AuCu2Al (Pmmm) by vdW-DF2 (remark: doubtful: it relaxed to a cell whose proportions differ from the given one's by over 8%) -> average volume per atom 15.6 Å³/atom
Hf₂SSeTe₂ (Cm), neutral selenium-site vacancy (site 1 of 2), pure-element reservoirs, 24-atom supercell by PET-MAD-S 1.6 (machine-learned potential) (remark: doubtful: it includes the strain energy of another functional's geometry) -> energy of formation 4.16 eV
IrTe₂ (iridium ditelluride), (100) slab, approximately 10 Å thick by GGA-PBEsol -> calculated energy band gap 0.00 eV
ilmenite-type lithium tantalate, neutral tantalum-site vacancy, pure-element reservoirs, 40-atom supercell by PET-OMat-S (machine-learned potential) -> energy of formation 16.22 eV
Zr₂AlC MAX phase (P6₃/mmc) by GGA-PBEsol -> density of electronic states g(E) within roughly 0.2 eV on either side of the Fermi level 0.351 states/eV per atom
SrTiO₃ (STO) (P4/mmm), biaxially strained by +1% in the (001) plane by BLYP -> calculated max. energy gap near E_F 1.878 eV, calculated E_LUMO − E_HOMO 1.878 eV [observed: unstrained SrTiO3 (Pm-3m): band gap 3.2 eV (powder, photoelectrochemical photocurrent spectrum)]
YSc₂AlN₄ (P2/m) by PET-OMAD-S (machine-learned potential) -> average volume per atom 11.4 Å³/atom
TaV₃P₄ (Cm) by GGA-PBEsol -> density of electronic states g(E) within roughly 0.4 eV on either side of the Fermi level 0.354 states/eV per atom
Cd₂SSe (P3m1), (112̄0) face, 8.6-Å-thick slab by revPBE+D3(BJ) -> electron affinity (EA) 4.02 eV
PtTe (R3̄m), neutral platinum-site vacancy, 28-site supercell, μ_Pt at the Pt-rich limit by r2SCAN+rVV10 (remark: doubtful: it includes the strain energy of another functional's geometry) -> energy of formation 2.17 eV
S (sulfur) (P3₂21), substitutional arsenic, 1/27 substitution by GGA-PBE -> total spin moment m_s of the cell 1 Bohr magnetons, maximum site-projected spin moment 0.278 Bohr magnetons
bcc Fe (Im-3m), (001) surface, 4.2 Å film by GGA-PBEsol -> magnetic moment per atom 2.78 Bohr magnetons per atom
TiTaO₄ (Cmmm) by GGA-PBEsol -> average volume per atom 11.1 Å³/atom
monoclinic barium bismuthate (C2/m), nitrogen at the oxygen position (3-fold site), x_N = 4.17% by GGA-PBE -> density of electronic states g(E) within roughly 0.4 eV on either side of the Fermi level 0.142 states/eV per atom
Ge₂Si₃ (Cm), phosphorus at the silicon position (site 4 of 6), 1/18 substitution by GGA-PBE -> substitution energy 0.42 eV
AlTaO₄ (aluminum tantalate) (C2/m), (001) face, 18.5-Å-thick slab by GGA-PBE -> electron affinity (EA) 2.92 eV
Ag₃Zn (Pm3̄m), (111) face, 9.2-Å-thick slab by vdW-DF -> density of electronic states g(E) within roughly 0.2 eV on either side of the Fermi level 0.422 states/eV per atom
Ti₃HfCN₃ (P4/mmm), sulfur at the nitrogen position (next to 6 Ti), 1/12 substitution by LDA (remark: doubtful: it includes the strain energy of another functional's geometry) -> substitution energy 1.91 eV
Al₄In₂Te₃Se₃, atomically thin sheet by HSE06@PBE (remark: doubtful) -> VBM depth below vacuum 5.81 eV
half-Heusler VCoSb, molybdenum at the vanadium position, 1/8 substitution by GGA-PBEsol -> substitution energy 1.01 eV
TiTaSi₂ (R3̄m), (112̄0) face, 7.2-Å-thick slab by GGA-PBE -> mean nearest-neighbor separation 2.514 angstrom, slab thickness between the outermost nuclei 5.942 angstrom, smallest interatomic separation 2.452 angstrom
HfZrS3Te (P3m1), As substituting for S (site 3 of 3), 16.7% As by RPBE -> density of electronic states g(E) within roughly 0.4 eV on either side of the Fermi level 0.323 states/eV per atom
TaTiRu₃Co₃ (P4mm) by r²SCAN -> unit cell dimension a 3.721 angstrom, unit-cell parameter c 7.464 angstrom, ρ 11.39 g cm⁻³, mean nearest-neighbor separation 2.574 angstrom, average nearest-neighbor distance around Ti (CN = 12) 2.649 angstrom
bct Sn (I4/mmm), (100) surface, 7.9 Å film by GGA-PBE -> work function Φ 4.23 eV [observed: Sn (I41/amd): work function 4.4 eV ((100) face)]